Calculated properties

We ran PET-OMat-S (machine-learned potential) on ordered W<sub>0.5</sub>Mo<sub>0.5</sub>N [P-3m1, #164] and found that its volume is 10.1 Å³ per atom.

Experiment gives GaP (F-43m) at ambient pressure a volume of 20.24 Å³/atom (diffraction). We ran rev-vdW-DF2 on wurtzite GaP (at 1.5 gigapascals) and found that its volume is 20.1 Å³ per atom.